HSE06 run on tetragonal SnCuNi2 (No. 139), +2% biaxial strain parallel to (001), zero out-of-plane strain (remark: doubtful: it relaxed to a cell whose proportions differ from the given one's by over 8%) finished: calculated VBM–CBM gap = 0.00 eV
HSE06+D3 run on ε-InSe, uniaxial strain ∥ [0001]: +1.6% finished: calculated VBM–CBM gap = 1.33 eV; vs lab value: unstrained InSe (P-6m2): band gap 1.31 eV (4 K, near-band-edge photoluminescence peak)
WC run on orthorhombic PtPdNb (No. 44), fixed NbCoPd cell finished: calculated VBM–CBM gap = 0.00 eV
DSH run on MgSO4 (Cmcm) finished: calculated VBM–CBM gap = 10.47 eV
BEEF-vdW run on tetragonal Cu2ZnCl4 (No. 121), under 16 GPa finished: calculated VBM–CBM gap = 1.80 eV
optB86b-vdW+U run on trigonal HgZnTe2 (No. 156), (11-20) in-plane biaxial strain of -1.5% finished: calculated VBM–CBM gap = 0.00 eV
DD-r2SCANH run on tetragonal ZnNa2O2 (No. 139) finished: calculated VBM–CBM gap = 4.58 eV
LDA run on rhombohedral Li2KP (No. 160) finished: calculated VBM–CBM gap = 0.40 eV